DFT results

At the rVV10 level, C6H8N2O2 in P21/c, #14 (+2.4% biaxial strain in the (001) plane) shows an atomic volume of 9 Å3/atom. When unstrained C6H8N2O2 (P21/c) is measured, the volume is 8.64 Å³/atom (173 K, diffraction).

At the PBEsol level, Ni3Tl2SeS in R3m, #160 (remark: without LO-TO splitting) shows a highest Γ-point phonon frequency of 392 cm^-1.

At the r2SCAN+D3(BJ) level, WO2 (tungsten dioxide) in C2/c, #15 shows an atomic volume of 11 Å3/atom. As measured, WO2 (P21/c) has a volume of 11.09 Å³/atom (diffraction).

According to WC, ZnNiN in P4/mmm, #123 (remark: doubtful: the average over energy may be far from the value at the Fermi level itself, and can even change the other way) has a density of electronic states g(E) within roughly 0.2 eV on either side of the Fermi level of 0.755 states/eV per atom.

At the r²SCAN level, Au2GaSb2 in Cmc21, #36 shows a density of electronic states g(E) within roughly 0.2 eV on either side of the Fermi level of 0.404 states/eV per atom, a G_VRH of 21.23 GPa, an aggregate Young's modulus Y (VRH) of 57.59 GPa, an isotropic Poisson ratio (VRH) of 0.356, a polycrystalline longitudinal sound velocity of 3.116 km s⁻¹ and a v_t (polycrystal) of 1.473 km s⁻¹.

At the r²SCAN level, Sb4GaAs5 in I-4, #82 shows a density ρ of 5.554 g/cm^3, an average nearest-neighbor distance ⟨d_NN⟩ of 2.584 Å, a lattice parameter a of 8.641 Å, a unit-cell edge length c of 7.459 Å and a mean bond length between the Sb site and its 4 nearest neighbours of 2.867 Å.

According to HISS, C3H3N7S3 in P-1, #2 (at 1.5 GPa) has a theoretical E_gap of 1.8 eV.

At the r²SCAN level, Nb3Mn5Co3Zn in P3m1 (remark: doubtful) shows a density of electronic states g(E) within roughly 0.4 eV on either side of the Fermi level of 0.978 states/eV per atom, a spin polarization near the Fermi level of -13.41 % and a largest single-site spin moment (m_max) of 2.423 μB.

At the PBEsol level, Sn3Si in Imm2 shows an atomic volume of 30 Å3/atom.

According to MACE-MPA-0 (machine-learned potential), Ta2CoIrGe2 in Pmc21, #26 (-1.2% biaxial strain in the (100) plane) has an E_strained − E_unstrained of 4.076 meV per atom and a mean in-plane normal stress in the tension-positive convention of -3.770 GPa.

According to PET-MAD-S 1.6 (machine-learned potential), SrCu2GeSb2 in P-3m1 has a lowest zone-center optical phonon frequency (negative if imaginary) of -36.51 cm^-1.

At the TASK level, SnAs4Se7 in P-3m1, #164 (+2.4% uniaxial strain along [11-20], other dimensions held) shows a theoretical direct band gap of 0.571 eV.

According to HSE12, Ti2MnFeIr2Al2 in P-4m2, #115 (remark: doubtful: the cell isn't fully relaxed) has a density of electronic states g(E) within roughly 0.2 eV on either side of the Fermi level of 0.257 states/eV per atom, a spin polarization near the Fermi level of 20.72 % and a largest single-site spin moment (m_max) of 4.229 μB.

According to HISS, SnF4 (tin(IV) fluoride) in C2/c, #15 (at 4 GPa) has a conduction-band effective mass of 0.53 m_e.

According to rVV10, AlBNSb in P3m1, #156 has a density of electronic states g(E) within roughly 0.4 eV on either side of the Fermi level of 0.253 states/eV per atom.

At the PET-OMat-S (machine-learned potential) level, CuCo2Al3 in I4/mmm, #139 (remark: without LO-TO splitting) shows a highest Γ-point phonon frequency of 358 cm^-1.

At the EAM (force field) level, CuPtNi2Al2 in Amm2, #38 (remark: without LO-TO splitting) shows a highest Γ-point phonon frequency of 312 cm^-1.

At the rVV10 level, C6H8N3O5Re in P-1, #2 shows a theoretical direct band gap of 3.195 eV.

According to PBEsol, RhCo3C in Pm-3m has a net spin moment of 0.9 Bohr magnetons per atom.

According to SCAN+rVV10, a two-dimensional structure of GeBiSbS4 (remark: doubtful) has an ionization potential of 6.2 eV.

According to MACE-MPA-0 (machine-learned potential), Mn4Fe8NiPd in C2, #5 has an atomic volume of 12 Å3/atom.

At the MGGAC level, Co2N (dicobalt nitride) in Pnnm, #58 shows a density of electronic states g(E) within roughly 0.2 eV on either side of the Fermi level of 0.765 states/eV per atom.

At the HSE12s+SOC level, Ba3Sr3SnPb2Ge3 in C2, #5 shows an atomic volume of 35 Å3/atom.

According to SevenNet-0 (machine-learned potential), Sr2ZrO2S2 in I4/mmm, #139 has an elastic modulus C44 of 31.40 GPa, an isotropic Poisson ratio (VRH) of 0.279, a polycrystalline longitudinal sound velocity of 5.912 km s⁻¹, a v_t (polycrystal) of 3.275 km s⁻¹ and a θ_D^el of 403.1 K.

According to HSE06, Ca2La2Pd2CuAg in Cm, #8 (at 1.5 GPa) has an atomic volume of 25 Å3/atom.

At the WC level, Sc3GaAl3N7 in R3m, #160 (+2% uniaxial strain along [1-100]) shows a theoretical E_gap of 0.9 eV.

At the r²SCAN level, CaSnC2O6 in R-3, #148 (+3% biaxial strain in the (0001) plane, other dimensions held) (remark: doubtful) shows a conduction-band effective mass of 1.27 m_e.

According to HSE06, AuSn2Sb3 in Cm, #8 (remark: doubtful: it includes the strain energy of another functional's geometry) has a ΔH_f of 0.0 eV/atom.

According to r²SCAN, TaVSi3C5 in Cm, #8 has a ΔH_f of -0.1 eV/atom.

At the PET-OMat-S (machine-learned potential) level, TaNb3As4 in P21/m, #11 (at 3 GPa) shows an atomic volume of 18 Å3/atom.

According to PET-OMat-S (machine-learned potential), AuAg2In2 in I4mm, #107 has an atomic volume of 21 Å3/atom.

According to rVV10, C8H12S4 in P-1, #2 (at 1.5 GPa) has an atomic volume of 10 Å3/atom.